Calculated properties

We ran revTPSS on α-ditantalum carbide [P-3m1, #164] and found that its a-axis length is 3.096 Å and its c-axis lattice parameter is 4.928 Å. Experiment gives it a = 3.103, c = 4.938 Å (β, hexagonal). When GeNa2S4Sr [R3c, #161] is calculated with r²SCAN+D3, the a-axis length is 23.423 Å and the c-axis lattice parameter is 6.899 Å. As measured, GeNa2S4Sr (R3c) has a = 23.543, c = 6.946 Å (296 K, diffraction). When GdAs [Fm-3m] is calculated with r2SCAN, the a-axis length is 5.898 Å. When it is measured, a = 5.86 Å (NaCl structure). When rock-salt lanthanum monophosphide [Fm-3m, #225] is calculated with B3LYP, the a-axis length is 6.133 Å. As measured, it has a = 6.01 Å (rock-salt). We ran PBE+D3 on MgZn2-type HfMn2 and found that its a-axis length is 4.858 Å and its c-axis lattice parameter is 8.078 Å. When HfMn2 (P63/mmc) is measured, a = 4.995, c = 8.213 Å (MgZn2 type, X-ray powder diffraction). When Au2Er [I4/mmm, #139] is calculated with AM05, the a-axis length is 3.645 Å and the c-axis lattice parameter is 8.872 Å. Experiment gives it a = 3.665, c = 8.932 Å (CaC2 type). We ran PBE on B2 TiCo [Pm-3m] and found that its a-axis length is 2.985 Å. Experimentally, it has a = 2.994 Å (bcc, 298 K). When C15 Fe2Y is calculated with PBE, the a-axis length is 7.268 Å. In the lab, it shows a = 7.357 Å (C15 cubic Laves phase, 300 K, powder XRD). When AlO(OH) (aluminum oxide hydroxide) [Pmn21, #31] is calculated with r²SCAN+rVV10, the a-axis length is 2.828 Å, the b-axis lattice constant is 4.213 Å and the c-axis lattice parameter is 4.702 Å. Measurements on it find a = 2.832, b = 4.224, c = 4.713 Å (diffraction, on the paper's own axes). We ran r²SCAN+rVV10 on Co3S4 (cobalt(II,III) sulfide) [Fd-3m, #227] and found that its a-axis length is 9.407 Å. Measurements on Co3S4 (Fd-3m) find a = 9.401 Å (linnaeite, spinel type, 298 K, X-ray diffraction). We ran B3LYP on CuGa3K2Se6 [C2/c, #15] and found that its a-axis length is 11.288 Å, its b-axis lattice constant is 11.340 Å, its c-axis lattice parameter is 21.245 Å and its unit cell parameter beta is 97.74 °. When AsClHg3S4 [P63mc, #186] is calculated with r²SCAN+D4, the a-axis length is 7.493 Å and the c-axis lattice parameter is 9.039 Å. Experimentally, it has a = 7.451, c = 9.003 Å (hexagonal). We ran r2SCAN on green phase BaCuO5Yb2 and found that its a-axis length is 12.027 Å, its b-axis lattice constant is 5.596 Å and its c-axis lattice parameter is 7.081 Å. Experimentally, it has a = 12.065, b = 5.615, c = 7.057 Å (diffraction, on the paper's own axes). We ran HSE06 on Rb2Cu2TiS4 [P42/mcm] and found that its a-axis length is 5.652 Å and its c-axis lattice parameter is 13.324 Å. In experiments on Rb2Cu2TiS4 (P42/mcm), a = 5.605, c = 13.154 Å (153 K, X-ray diffraction). We ran BLYP on antifluorite disodium sulfide [Fm-3m, #225] and found that its a-axis length is 6.624 Å. When Na2S (Fm-3m) is measured, a = 6.539 Å (antifluorite). We ran optB88-vdW on blue gold (AuIn2) and found that its a-axis length is 6.693 Å. Experimentally, it has a = 6.515 Å (fluorite type).